Q: What does LAK give for tetragonal Cu2ZnGeTe4 in I-4, no. 82?
A: The calculated band gap Eg is 0.2 eV.

Q: What does DFT (PBEsol) give for trigonal Na2SnF6 in P-31m, no. 162?
A: The V/N is 14 A^3/atom.

Task: estimate the HSEsol result for monoclinic MnFeNi10 in C2/m, no. 12.
Answer: DOS near EF (about ±0.4 eV) 0.255 states/eV per atom, spin polarisation near the Fermi level -12.52 % and maximum site-projected spin moment 3.911 μB

Task: estimate the r2SCAN+D3(BJ) result for InSbS3 in Cmc21 (+2.4% uniaxial strain along [010], other dimensions held).
Answer: lowest optical phonon frequency at Γ (imaginary shown as negative) 28.72 cm⁻¹

Task: estimate the r2SCAN+SOC result for In2B3P2Sb3 in Imm2 (remark: doubtful).
Answer: DOS near EF (about ±0.2 eV) 0.154 states/eV per atom

Q: What does BEEF-vdW give for hexagonal NaInO2 in P63/mmc, no. 194 (in the NaYO2 lattice)?
A: The calculated band gap Eg is 1.3 eV.
Experiment gives unstrained NaInO2 (rhombohedral delafossite, R-3m) a band gap of 3.9 eV (powder, diffuse reflectance spectroscopy).

Task: estimate the SevenNet-l3i5 (machine-learned potential) result for Ti2Se in P63/mmc (-1.2% biaxial strain in the (0001) plane).
Answer: lowest optical phonon frequency at Γ (imaginary shown as negative) 84.03 cm⁻¹

Task: estimate the DFT (PBEsol) result for tetragonal AgCl in P42/mnm, no. 136.
Answer: formation enthalpy -0.4 eV per atom
In the lab, AgCl (Fm-3m) shows a formation enthalpy of -127.1 kJ/mol (298 K).